Simulation summary

rhombohedral KO3Br (R3m), biaxially strained by +3.6% in the (0001) plane, cell otherwise fixed
functional: GLLB-SC
calculated electronic band gap: 6.18 eV

tetragonal GeSiC2 (P-4m2), uniaxial ε_[001] = +1%, ε⊥ = 0
functional: revPBE+D3(BJ)
calculated electronic band gap: 1.58 eV

WC-type NbN, uniaxial ε_[11-20] = +2%, ε⊥ = 0
functional: LDA
calculated electronic band gap: 0.00 eV
experiment: unstrained NbN (δ, cubic, Fm-3m): band gap = 0 eV (a metal, no gap)

antifluorite Na2Te, at 6 GPa
functional: HSE06@PBE
calculated electronic band gap: 3.49 eV

tetragonal B2AsN (P-4m2)
functional: SCAN
remark: doubtful: the gap is so narrow that the bands may be crossed or inverted
calculated electronic band gap: 0.13 eV

zinc-blende GaSb (F-43m), +0.75% uniaxial strain along [111]
functional: GGA-PBE
remark: doubtful: so small a gap may close between the k-points
calculated electronic band gap: 0.03 eV
experiment: unstrained GaSb (F-43m): band gap = 0.67 eV

Pd, at 10 GPa
functional: LDA
calculated electronic band gap: 0.00 eV
experiment: Pd (Fm-3m) at ambient pressure: band gap = 0 eV (a metal, no gap)

cubic KTaO3, (001)-plane biaxial strain: -2%
functional: GGA-PBEsol
calculated electronic band gap: 2.12 eV
experiment: KTaO3 (Pm-3m): band gap = 3.5 eV (n-type)

AlH3 (R-3c), at 15 GPa
functional: PBE0
calculated electronic band gap: 4.91 eV
experiment: AlH3 (R-3c) at ambient pressure: optical gap = 3.72 eV (powder, UV-vis diffuse reflectance absorption edge)

BeZnSeTe (R3m), -1% biaxial strain in the (0001) plane
functional: mBJ
calculated electronic band gap: 2.73 eV

tetragonal InGaN2 (P-4m2), uniaxial strain ∥ [001]: +1.2%
functional: GGA-PBEsol
calculated electronic band gap: 0.26 eV
experiment: In0.5Ga0.5N (alloy, wurtzite, P63mc): band gap = 1.75 eV (film, 295 K, optical absorption)

zinc-blende BP (F-43m)
functional: GW (G₀W₀@PBEsol)
calculated electronic band gap: 1.89 eV
experiment: band gap = 2.2 eV (powder, optical spectroscopy)

InP, at 2 GPa
functional: GGA-PBEsol
calculated electronic band gap: 0.71 eV
experiment: InP (F-43m) at ambient pressure: band gap = 1.34 eV (298 K)

fluorite CaF2, (001)-plane biaxial strain: -2%
functional: HSE06
calculated electronic band gap: 9.58 eV
experiment: unstrained CaF2 (fluorite, Fm-3m): band gap = 12.2 eV (low temperature)

antiperovskite Ca3NBi (Pm-3m)
functional: MS2
calculated electronic band gap: 0.43 eV

tetragonal Zn3S2Se (I-4m2)
functional: PBEsol+D3(BJ)
calculated electronic band gap: 1.70 eV

antifluorite Li2Se (Fm-3m), uniaxial strain ∥ [001]: -1.6%
functional: GW (G₀W₀@PBE)
calculated electronic band gap: 4.30 eV

sphalerite-type CdSe, uniaxial ε_[001] = -2.4%, ε⊥ = 0
functional: GGA-PBEsol
calculated electronic band gap: 0.44 eV
experiment: unstrained CdSe (zincblende, F-43m): band gap = 1.7 eV (300 K)

B2 CoAl, (001)-plane biaxial strain: +0.8%
functional: r²SCAN
calculated electronic band gap: 0.00 eV
experiment: unstrained CoAl (Pm-3m): band gap = 0 eV (metallic, no gap)

tetragonal MgCdS2 (P-4m2), (001)-plane biaxial strain: +2%
functional: HSE06@PBE
calculated electronic band gap: 3.10 eV

cubic ZnCd3Te4 (P-43m)
functional: PBE0
calculated electronic band gap: 2.39 eV

AlB2-type YB2, uniaxial ε_[11-20] = +2%, ε⊥ = 0
functional: r²SCAN
calculated electronic band gap: 0.00 eV
experiment: unstrained YB2 (P6/mmm): band gap = 0 eV (metallic, no gap)

AuGaO2 (P63/mmc)
functional: rSCAN
calculated electronic band gap: 0.27 eV

rock-salt BaSe (Fm-3m), uniaxial ε_[110] = -1.5%, ε⊥ = 0
functional: PBEsol+SOC
calculated electronic band gap: 1.57 eV
experiment: unstrained BaSe (Fm-3m): band gap = 3.7 eV

Hf2TaNbC4 (P4/mmm)
functional: r²SCAN
calculated electronic band gap: 0.00 eV

GaAs, at 3 GPa
functional: PBE0
calculated electronic band gap: 2.27 eV
experiment: GaAs (F-43m) at ambient pressure: band gap = 1.42 eV (300 K, bulk)

Mg3ZnO4 (Pm-3m), -3% biaxial strain in the (001) plane, other dimensions held
functional: LDA (VWN)
calculated electronic band gap: 2.49 eV

half-Heusler YNiSb, at 3 GPa
functional: TASK
calculated electronic band gap: 0.54 eV

wurtzite BeO
functional: LDA
calculated electronic band gap: 7.93 eV
experiment: band gap = 10.5 eV

HgZn2S3 (I-4m2)
functional: GGA-PBEsol
calculated electronic band gap: 0.88 eV

tetragonal TiRuAl (I4mm)
functional: GGA-PBE
calculated electronic band gap: 0.00 eV

rock-salt SrS (Fm-3m), at 4 GPa
functional: GW (G₀W₀@PBE)
calculated electronic band gap: 3.87 eV
experiment: SrS (face-centred cubic, Fm-3m) at ambient pressure: band gap = 4.3 eV